Simulation summary

Q: What does r2SCAN give for monoclinic Li₃Ti₅O₈ (C2)?
A: The formation energy is -2.8 eV atom⁻¹.

Task: estimate the r2SCAN result for cubic Si₁₅C₁₆P (I4̄3m).
Answer: volume per atom 10 Å³/atom

Q: What does Slack's formula on r²SCAN+rVV10's elastic constants give for alpha-BeO?
A: The Slack-model lattice thermal conductivity κ_L at 300 K is 128.2 W/m·K.
Experiment gives BeO (P63mc) a thermal conductivity of 2.5 W/(cm K) (approximate).

Q: What does r²SCAN+rVV10 give for monoclinic Ag₂HgGeTeSe₃ (Cm)?
A: The formation energy is -0.2 eV atom⁻¹.

Task: estimate the r²SCAN+rVV10 result for tetragonal CuMg₂AlTe₄ (I4̄).
Answer: ρ 4.48 g/cc, formation energy ΔE_cp relative to the most competing phases 20 meV per atom and cohesive energy 3.38 eV atom⁻¹

Q: What does r2SCAN give for triclinic Ba₃Al₆Ge₂O₁₆ (P1)?
A: The ρ is 3.88 g/cc, the formation energy ΔE_cp relative to the most competing phases is 48 meV per atom and the cohesive energy is 5.96 eV atom⁻¹.

Q: What does r2SCAN give for monoclinic GaAlSe₂Br₂ (Pm)?
A: The bulk modulus is 14 GPa.

Task: estimate the r²SCAN+U result for delafossite AgCoO2 (R-3m).
Answer: bulk modulus 188 GPa

Task: estimate the Boltzmann equation in r²SCAN result for Y2Ni2O7 (Fd-3m) (temperature: 300, grain: 50).
Answer: isotropic average of the lattice thermal conductivity tensor at 300 K (Boltzmann transport, r2SCAN meta-GGA) 9.97 W/m·K, 300 K lattice thermal conductivity (LTC) in the lowest-κ direction from r2SCAN Boltzmann transport calculations 9.97 W/m·K, ratio of maximum to minimum directional lattice thermal conductivity at 300 K from the Boltzmann transport equation with the r2SCAN functional 1.00, mean relative phonon linewidth at 300 K (BTE, r2SCAN) 1.55 %, off-diagonal share of the lattice thermal conductivity at 300 K from r2SCAN Boltzmann transport 6.17 % and mean phonon thermal conductivity κ_ph at 300 K and 50 nm grain size calculated with the r2SCAN functional 4.8 W/m·K

Q: What does r2SCAN give for hexagonal Na₂LiTaNb₂O₆ (P6₃/mmc)?
A: The elastic shear modulus is 113 GPa and the Young's modulus of elasticity is 277 GPa.

Task: estimate the r²SCAN+rVV10 result for Ni2In-type SrF₂.
Answer: formation energy -4.2 eV atom⁻¹
When SrF2 (Fm-3m) is measured, the formation enthalpy is -1216.3 kJ/mol (298 K).

Q: What does r²SCAN+rVV10 give for SnNbO4 (Cm)?
A: The volume per atom is 13 Å³/atom.

Q: What does r2SCAN give for Na7BiMg2HgTeO12 (C2)?
A: The largest principal value of the r2SCAN BTE lattice thermal conductivity tensor at 300 K is 2.73 W/m·K.

Task: estimate the r²SCAN+rVV10 result for monoclinic CsGaTe₂ (C2/c).
Answer: volume per atom 39 Å³/atom
Experimentally, it has a volume of 38.40 Å³/atom (diffraction).

Q: What does r2SCAN give for the (310) surface of PbBi12O20 (I23)?
A: The surface energy per unit area is 0.6 J m-2.

Task: estimate the HSE06 result for tetragonal MgGeN₂ (P4₁2₁2).
Answer: computed minimum direct energy gap 3.96 eV and computed SOC-corrected band gap 3.96 eV
As measured, MgGeN2 (Pna21) has a band gap of 4.28 eV (film, optical transmittance).

Q: What does r2SCAN give for cubic Zr₄CN₃ (Pm3̄m) (spin-orbit: if heavy)?
A: The ρ_ph(300 K) along the best-conducting direction (r2SCAN, SOC-corrected where applicable) is 15.78 uOhm cm, the resistivity anisotropy ρ_max/ρ_min (r2SCAN, with any spin-orbit correction) is 1.00, the electrical resistivity due to phonon scattering at 77 K in the Ziman approximation, using r2SCAN with any correction for spin-orbit interaction is 1.34 uOhm cm, the r2SCAN phonon-limited temperature coefficient of resistivity α at 300 K with any correction for spin-orbit coupling is 0.442 % per K, the τ_Drude (300 K, r2SCAN, SOC-corrected where applicable) is 6.2 fs and the plasma frequency ω_p (r²SCAN, with any spin-orbit correction) is 7.05 eV.

Q: What does r2SCAN give for orthorhombic Si₂B₂O₇ (Pmn2₁)?
A: The ρ is 2.55 g/cc, the formation energy ΔE_cp relative to the most competing phases is 94 meV per atom and the cohesive energy is 6.46 eV atom⁻¹.

Q: What does r2SCAN give for a (112̄3) slab of hexagonal Pd₂Be₁₇ (P6̄m2)?
A: The surface energy per unit area is 1.9 J m-2.

Q: What does r²SCAN+rVV10 give for monoclinic CuI (C2/m)?
A: The elastic shear modulus is 9 GPa and the Young's modulus of elasticity is 23 GPa.

Task: estimate the r²SCAN, from the Fermi surface result for hexagonal HfCuSn (P6₃mc).
Answer: mean plasma frequency 3.35 eV

Q: What does Meep, on r²SCAN+U with the gap of HSE06 give for monoclinic LiCuO₂ (C2/m)?
A: The wire-grid extinction ratio (ER) at λ = 365 nm is 7.9 dB and the transmission of the wire grid at 365 nm is 84 %.

Q: What does r²SCAN+rVV10 give for WB2S4 (P3m1)?
A: The bulk modulus is 60 GPa.

Task: estimate the HSEsol result for hexagonal Ba₃SiO (P6₃/m).
Answer: volume per atom 30 Å³/atom

Q: What does r²SCAN+rVV10 give for rhombohedral Ca₂AsI (R3̄m)?
A: The bulk modulus is 36 GPa.

Task: estimate the r2SCAN result for triclinic Sr₄GeSiB₄O₁₄ (P1).
Answer: magnetization M 0.0 μB/atom

Q: What does r2SCAN give for monoclinic HfTiO₄ (P2/c)?
A: The high-frequency relative permittivity is 5.40, the frequency of the softest optical mode at the Brillouin-zone center is 106 cm⁻¹ and the highest zone-centre phonon wavenumber with the longitudinal-optical (LO) correction is 815 cm⁻¹.

Task: estimate the r²SCAN+rVV10 result for a (012) slab of orthorhombic NbRhGe (Pnma).
Answer: WF 4.4 eV

Q: What does G0W0@PBEsol give for trigonal Ni₂Ga₂Al (P3̄m1) (start: PBEsol)?
A: The electron lifetime at 2 eV (G0W0 on PBEsol) is 12.9 fs, the PBEsol+G₀W₀ inelastic mean free path (IMFP) of 2 eV electrons is 9.4 nm, the G0W0/PBEsol hot-hole lifetime at 2 eV is 8.5 fs, the inelastic mean free path λ_h for holes at 2 eV from one-shot GW with a PBEsol starting point is 1.1 nm and the PBEsol+G₀W₀ inelastic mean free path (IMFP) of 5 eV electrons is 3.3 nm.

Q: What does r2SCAN give for hexagonal InHfS₂ (P6₃/mmc)?
A: The degree of current spin polarization (negative when minority-spin dominated) is -25 %, the lowest Drude plasma frequency in any crystal direction is 2.98 eV, the max. eigenvalue of the ω_p tensor is 3.16 eV, the ρ_0λ is 29.7 10⁻¹⁶ Ω m², the ρλ along the best axis is 29.2 10⁻¹⁶ Ω m² and the worst-axis ρλ product is 30.8 10⁻¹⁶ Ω m².

Q: What does r²SCAN+rVV10 give for tetragonal AgAl₃Sb₂Te₂ (P4̄m2) (temperature: 300)?
A: The largest principal value of the r2SCAN BTE lattice thermal conductivity tensor at 300 K is 4.72 W/m·K, the average lattice thermal conductivity κ_L at 300 K without isotope scattering (Boltzmann transport equation, r2SCAN) is 3.64 W/m·K, the Γ_4ph/Γ_total of heat-carrying phonons at 300 K (r2SCAN, BTE) is 25.7 %, the cutoff MFP giving half of the total lattice thermal conductivity at 300 K by the BTE with the r2SCAN meta-GGA is 23.2 nm, the lattice thermal conductivity κ_a at 300 K from r2SCAN BTE calculations is 4.72 W/m·K and the b-axis lattice thermal conductivity at 300 K from the Boltzmann transport equation with r2SCAN is 4.72 W/m·K.

Q: What does r2SCAN give for GdMn2O5 (Pbam)?
A: The volume per atom is 11 Å³/atom.
In experiments on it, the volume is 11.14 Å³/atom (diffraction).